{"formula": "strontium arsenide Sr₂As", "sg": "No. 166", "xc": "r2SCAN+rVV10", "remark": "the magnetic order is undecided", "largest atomic moment [μB]": 0.07, "magnetisation [T]": 0.07, "size of the spin polarisation at Fermi level [%]": 39}
{"formula": "Sc3GeN", "sg": "P4/mbm", "xc": "DFT-PBEsol", "calculated band gap [eV]": 0.00}
{"formula": "8H-silicon carbide", "sg": "No. 186", "xc": "a calculation of effective masses (r2SCAN on HSE06's structure, without spin-orbit coupling)", "distance from the electrons' edge to the other spin's [eV]": 0.00, "electrons' distance to the next band at their edge [eV]": 0.21, "holes' least distance to the next band, among the states near their edge [eV]": 0.00, "hole mass in the lightest direction [mₑ]": 1.20, "hole mass in the heaviest direction [mₑ]": 1.23, "distance from the holes' edge to the other spin's [eV]": 0.00, "lab value": "SiC (6H, P63mc): hole mass = 1 m_e"}
{"formula": "Gd2MoO6", "sg": "C2/c", "xc": "a symmetry test for piezoelectricity", "largest coupling of a longitudinal thickness vibration [%]": 0.0, "largest longitudinal piezoelectric strain coefficient [pC/N]": 0.0, "size of the longitudinal piezoelectric coefficient d along c [pC/N]": 0.0, "largest longitudinal piezoelectric stress coefficient [C/m²]": 0.00, "largest transverse coefficient e31,f of a clamped film [C/m²]": 0.00, "largest longitudinal piezoelectric voltage coefficient [mV m/N]": 0.0}
{"formula": "erbium nickel sulfide Er₂NiS", "sg": "No. 63", "xc": "linear response in r2SCAN", "electron-phonon coupling λ": 0.57}
{"formula": "Ti₆CSe₂", "sg": "No. 189", "xc": "DFT (r2SCAN)", "formation energy [eV per atom]": -0.73}
{"formula": "monoclinic gallium oxide", "xc": "r2SCAN+rVV10", "calculated least direct gap [eV]": 3.08, "lab value": "smallest direct gap = 4.9 eV (β, ARPES)"}
{"formula": "In4Se3", "sg": "Pnnm", "case": "temperature: 300", "xc": "DFT-PBEsol", "lattice thermal conductivity in its best direction at 300 K by the Boltzmann equation in PBEsol [W/(m K)]": 0.94, "mean lattice thermal conductivity with one isotope of each element at 300 K by the Boltzmann equation in PBEsol [W/(m K)]": 0.64, "share of the heat-carrying phonons' scattering that is by four-phonon collisions at 300 K by the Boltzmann equation in PBEsol [%]": 18.0, "free path beyond which half of the heat is carried at 300 K by the Boltzmann equation in PBEsol [nm]": 14.7, "lattice thermal conductivity along a at 300 K by the Boltzmann equation in PBEsol [W/(m K)]": 0.52, "lattice thermal conductivity along b at 300 K by the Boltzmann equation in PBEsol [W/(m K)]": 0.45, "lab value": "thermal conductivity = 0.84 W/(m K) (polycrystal, 323 K, less the electrons' part, laser flash)"}
{"formula": "NbSe2Br2", "sg": "P-1", "xc": "AMSET without the carriers' screening of phonons (r2SCAN's bands fitted to HSE06's, with spin-orbit coupling)", "share of polar phonons in the pure crystal's scattering of holes at 600 K [%]": 92, "ratio of the best axis's peak power factor with holes at 600 K by AMSET to the worst axis's at that doping": 8.0, "peak power factor with holes at 600 K by AMSET along the best axis [μW/(cm K²)]": 7.1, "conductivity with 10¹⁹ holes per cm³ at 600 K by AMSET [S/cm]": 4, "mobility with 10¹⁹ holes per cm³ at 600 K by AMSET [cm²/(V s)]": 3}
{"formula": "MgSb4Se7", "sg": "C2/m", "case": "(10-2) surface", "xc": "r2SCAN+rVV10", "remark": "may be polar", "surface energy [J/m²]": 0.43}
{"formula": "Pb₃V₂O₈ (lead orthovanadate)", "sg": "No. 5", "xc": "hybrid DFT (HSE06)", "calculated least direct gap [eV]": 4.21, "density [g/cm³]": 6.80, "energy above competing phases [meV/atom]": -22}
{"formula": "GaGeO3", "sg": "P-31m", "case": "temperature: 300", "xc": "Boltzmann equation in PBEsol", "mean lattice thermal conductivity at 300 K by the Boltzmann equation in PBEsol [W/(m K)]": 23.72, "lattice thermal conductivity in its worst direction at 300 K by the Boltzmann equation in PBEsol [W/(m K)]": 17.71, "ratio of the best direction's lattice thermal conductivity to the worst's at 300 K by the Boltzmann equation in PBEsol": 1.51, "mean width of the phonons, as a share of their frequency, at 300 K by the Boltzmann equation in PBEsol [%]": 1.40, "share of the lattice thermal conductivity that is tunnelling between modes at 300 K by the Boltzmann equation in PBEsol [%]": 1.74}
{"formula": "ScNbNi₂Sn₂ intermetallic", "sg": "No. 122", "case": "temperature: 300, grain: 20", "xc": "r2SCAN+rVV10", "lattice thermal conductivity along c at 300 K by the Boltzmann equation in r2SCAN [W/(m K)]": 12.54}
{"formula": "scandium zirconium antimonide Sc₃Zr₂Sb₃", "sg": "No. 193", "xc": "the Boltzmann equation for a metal (on r2SCAN's electron-phonon coupling, with PBEsol's spin-orbit correction)", "mean free path of electrons at 300 K in r2SCAN, with any correction for spin-orbit coupling [nm]": 7.6, "phonon-limited resistivity at 300 K [μΩ cm]": 31.86, "resistivity at 300 K of a square wire 8 nm wide in r2SCAN, with any correction for spin-orbit coupling [μΩ cm]": 28.1, "Drude lifetime of the electrons at 300 K in r2SCAN, with any correction for spin-orbit coupling [fs]": 17.2, "ratio of the highest to the lowest resistivity by direction in r2SCAN, with any correction for spin-orbit coupling": 2.09, "phonon-limited resistivity at 300 K along the best direction in r2SCAN, with any correction for spin-orbit coupling [μΩ cm]": 20.80}
{"formula": "lithium manganese titanium oxide Li₂MnTi₃O₈", "sg": "No. 159", "xc": "r2SCAN+U", "bulk modulus [GPa]": 125}
{"formula": "Al5As3S3", "sg": "Pmm2", "xc": "HSEsol", "magnetic moment [μB per atom]": 0.00}
{"formula": "MgZrO₃ (magnesium zirconate)", "sg": "No. 161", "xc": "Boltzmann equation in r2SCAN", "share of the lattice thermal conductivity that is tunnelling between modes at 300 K by the Boltzmann equation in r2SCAN [%]": 4.00, "ratio of the best direction's lattice thermal conductivity to the worst's at 300 K by the Boltzmann equation in r2SCAN": 1.10, "lattice thermal conductivity in its worst direction at 300 K by the Boltzmann equation in r2SCAN [W/(m K)]": 10.27, "mean width of the phonons, as a share of their frequency, at 300 K by the Boltzmann equation in r2SCAN [%]": 1.50, "mean lattice thermal conductivity at 300 K by the Boltzmann equation in r2SCAN [W/(m K)]": 10.60}
{"formula": "lithium nickel silicide Li₂Ni₅Si", "sg": "No. 55", "xc": "DFT (r2SCAN)", "volume [Å³ per atom]": 10.4}
{"formula": "BaAg(SO₄)₂", "sg": "No. 12", "xc": "HSE06, on the structure from r2SCAN, of the electrons alone, at long wavelengths", "refractive index": 1.737, "birefringence": 0.401}
{"formula": "niobium gallium carbide Nb₈GaC₄", "sg": "No. 12", "xc": "DFT (r2SCAN)", "plasma energy in r2SCAN [eV]": 2.80, "resistivity at 300 K of a square wire 8 nm wide in r2SCAN [μΩ cm]": 65.3, "phonon-limited resistivity at 77 K by Ziman's formula in r2SCAN [μΩ cm]": 9.32, "Drude lifetime of the electrons at 300 K in r2SCAN [fs]": 8.1, "rise of the phonon-limited resistivity with temperature at 300 K in r2SCAN [% per K]": 0.398, "ratio of the highest to the lowest resistivity by direction": 2.18}
{"formula": "Bi2Sn2S5", "sg": "P-3m1", "xc": "r2SCAN+rVV10", "bulk modulus [GPa]": 41}
{"formula": "Sc4RuAl3", "sg": "P4/mmm", "xc": "DFT (r2SCAN)", "shear modulus [GPa]": 57, "Young's modulus [GPa]": 143}
{"formula": "CuGeAsTe", "sg": "No. 160", "case": "temperature: 300", "xc": "hybrid DFT (HSE06)", "share of the heat-carrying phonons' scattering that is by four-phonon collisions at 300 K by the Boltzmann equation in HSE06 [%]": 12.0, "free path beyond which half of the heat is carried at 300 K by the Boltzmann equation in HSE06 [nm]": 60.2}
{"formula": "gallium aluminum phosphide GaAl₂P₃", "sg": "No. 9", "case": "(133̄) slab", "xc": "DFT (r2SCAN)", "surface energy [J/m²]": 1.00}